Calculated properties

Within r²SCAN+U+rVV10, Tl₂MoCl₆ in I4/mmm is found to have a maximum sphere-projected spin moment of 1.42 μ_B.
Ca2MnInO5 in P21 was studied in r²SCAN+U, where its maximum sphere-projected spin moment equals 3.22 μ_B and its E(best non-AM order) − E(best AM order) equals -37 meV per magnetic atom.
Within r²SCAN, SnRuSbO₆ in P4₂nm is found to have a maximum sphere-projected spin moment of 0.64 μ_B and an E(best non-AM order) − E(best AM order) of -1.6 meV per magnetic atom.
SrReF₆ in Fm-3m was studied in r²SCAN, where its maximum sphere-projected spin moment equals 1.49 μ_B.
K₂Mn₃Cl₈ in C2/m was studied in r²SCAN+U+rVV10, where its maximum sphere-projected spin moment equals 4.49 μ_B.
Within r²SCAN, Mn₆AlGe in Pm-3 is found to have a maximum sphere-projected spin moment of 3.31 μ_B.
Within r²SCAN, TiCrSi in Pnma is found to have a maximum sphere-projected spin moment of 2.14 μ_B.
Y₁₂Cr₅C₁₅ in P-62m was studied in r²SCAN, where its maximum sphere-projected spin moment equals 0.42 μ_B.
Within r²SCAN+U, NiP₂TeO₈ in P-1 is found to have a maximum sphere-projected spin moment of 1.68 μ_B.
Within r²SCAN, SrUO₂N in I4/mcm is found to have a maximum sphere-projected spin moment of 0.94 μ_B, a mean spin splitting ⟨ΔEs⟩ of the filled bands (topmost 1 eV) of 0.001 eV, an average spin splitting in the lowest 1 eV of unoccupied states of 0.016 eV and an E(best non-AM order) − E(best AM order) of 2.0 meV per magnetic atom.
BaMn₂P₂ in I4/mmm was studied in r²SCAN, where its maximum sphere-projected spin moment equals 3.70 μ_B. In the lab, it shows an ordered moment of 4.2 μB (ThCr2Si2-type tetragonal, powder, for Mn, neutron diffraction).
Within r²SCAN+U+rVV10, MnSn₃Br₈ in R-3m is found to have a maximum sphere-projected spin moment of 4.58 μ_B.
Within r²SCAN+rVV10, MnZrSe4 in P2/m is found to have a maximum sphere-projected spin moment of 3.28 μ_B.
Y₆Mn₂In in Immm was studied in r²SCAN, where its maximum sphere-projected spin moment equals 3.64 μ_B.
Rb₃Cu₂HgCl₉ in P-3m1 was studied in r²SCAN+U+rVV10, where its maximum sphere-projected spin moment equals 0.38 μ_B.
Within r²SCAN, YBiIrO₆ in P-31c is found to have a maximum sphere-projected spin moment of 1.05 μ_B.
Within r²SCAN+rVV10, Tl3U2NpTe6 in C2/m is found to have a maximum sphere-projected spin moment of 3.88 μ_B.
Na₂Fe(HPO₃)₂ in Pnma was studied in r²SCAN+U, where its maximum sphere-projected spin moment equals 3.50 μ_B and its E(best non-AM order) − E(best AM order) equals -2.9 meV per magnetic atom.
Sr₃Sn₂VO₉ in C2/m was studied in r²SCAN+U, where its maximum sphere-projected spin moment equals 0.78 μ_B.
Within r²SCAN+U+rVV10, TlFeI₃ in Pnma is found to have a maximum sphere-projected spin moment of 3.62 μ_B, a mean spin splitting ⟨ΔEs⟩ of the filled bands (topmost 1 eV) of 0.015 eV, an average spin splitting in the lowest 1 eV of unoccupied states of 0.004 eV and an E(best non-AM order) − E(best AM order) of 0.3 meV per magnetic atom.
Cs₂CdMnBr₆ in R-3m was studied in r²SCAN+U+rVV10, where its maximum sphere-projected spin moment equals 4.56 μ_B.
Within r²SCAN, Nb₄V₂C₃S₃ in C2/c is found to have a maximum sphere-projected spin moment of 1.05 μ_B and an E(best non-AM order) − E(best AM order) of -48 meV per magnetic atom.
Within r²SCAN, TaFe₄Al₃ in P4/mmm is found to have a maximum sphere-projected spin moment of 2.19 μ_B.
K₃USn₂Se₆ in C2/m was studied in r²SCAN+rVV10, where its maximum sphere-projected spin moment equals 1.41 μ_B.
Ti₅CoGa₄ in P4/mmm was studied in r²SCAN, where its maximum sphere-projected spin moment equals 1.18 μ_B.
Within r²SCAN, stannite-type copper cobalt germanium sulfide is found to have a maximum sphere-projected spin moment of 2.25 μ_B.
Within r²SCAN+U, Ca₃LaCr₂Ti₂O₁₂ in P1 is found to have a maximum sphere-projected spin moment of 2.25 μ_B.
EuPd₂Sn₂ in P4/nmm was studied in r²SCAN, where its maximum sphere-projected spin moment equals 6.86 μ_B.
Within r²SCAN, Gd₂(C₂O₄)(HPO₃)₂·4H₂O in P-1 is found to have a maximum sphere-projected spin moment of 6.88 μ_B.
Within r²SCAN, La2FeC2 in Pnma is found to have a maximum sphere-projected spin moment of 0.96 μ_B, a mean spin splitting ⟨ΔEs⟩ of the filled bands (topmost 1 eV) of 0.019 eV and an average spin splitting in the lowest 1 eV of unoccupied states of 0.029 eV.
Within r²SCAN, RbCm(SO₄)₂ in P2/c is found to have a maximum sphere-projected spin moment of 6.46 μ_B.
Within r²SCAN, LiMgPdSn-type TiFeCoSn is found to have a maximum sphere-projected spin moment of 1.80 μ_B.